formula, symmetry, system, method, remark, result, experiment
Ta2Si, I4/mcm, -, LDA, -, theoretical E_gap 0.0 eV, "band gap = 0 eV (metallic, no gap)"
tetragonal BaO2, I4/mmm, at 7.5 GPa, LDA, -, harmonic mean of the directional hole effective masses 2.811 m0, -
cubic AlP, -, +0.5% biaxial strain in the (001) plane, r2SCAN, -, theoretical minimum vertical band gap 3.860 eV, "unstrained AlP (zincblende, F-43m): smallest direct gap = 3.63 eV (at zone centre, extrapolated to 0 K)"
w-BN, P63mc, at 8 GPa, PET-OMAD-S (machine-learned potential), without LO-TO splitting, highest-frequency Γ mode without LO–TO splitting 1150 cm⁻¹, "BN (hexagonal, AA' stacking, P63/mmc) at ambient pressure: highest zone-centre phonon = 1366 cm⁻¹ (Raman spectroscopy)"
GaAs, -, -, PBEsol, -, cell volume per atom 23 A^3/atom, volume = 22.59 Å³/atom (diffraction)
B2 RuAl, -, -, r2SCAN, -, mean density of states in a window of roughly ±0.2 eV centred on EF 0.763 states/eV per atom; avg. Fermi velocity vF 5.758 10⁵ m/s; unscreened plasma energy averaged over polarisation directions 7.999 eV; orientation-averaged ρλ product 5.612 10⁻¹⁶ Ω m², -
Ru3Rh, P-6m2, -, MACE-MPA-0 (machine-learned potential), -, C44 161.2 GPa; Poisson's ratio (Hill) 0.261; aggregate compressional wave velocity VP 6.992 km s⁻¹; polycrystalline shear wave velocity 3.979 km s⁻¹; Debye temperature ΘD from the average sound velocity 547.5 K, -
B3 ZnO, -, -, PET-OMat-S (machine-learned potential), -, cell volume per atom 12 A^3/atom, "ZnO (P63mc): volume = 11.90 Å³/atom (298 K, diffraction)"
L12 TaIr3, -, -, PBEsol, -, mean density of states in a window of roughly ±0.4 eV centred on EF 0.395 states/eV per atom; Hill shear modulus 231.3 GPa; Hill Young's modulus EH 571.4 GPa; C11 591.5 GPa; C12 243.0 GPa; C44 279.7 GPa, -
GaBAsSb, R3m, -, r2SCAN, -, cell volume per atom 21 A^3/atom, -
hexagonal close-packed Ag, -, +1% uniaxial strain along [1-100], SCC-DFTB (tight binding), -, "mean density of states in a window of roughly ±0.2 eV centred on EF 0.354 states/eV per atom; avg. Fermi velocity vF 11.10 10⁵ m/s; total energy per atom referenced to zero strain 0.325 meV/atom; σ (uniaxial, tension positive) 0.517 GPa", -
ordered Hf0.75Zr0.25N, Pm-3m, on the lattice of Hf3TiN4, LDA (VWN), -, mean density of states in a window of roughly ±0.2 eV centred on EF 0.294 states/eV per atom, -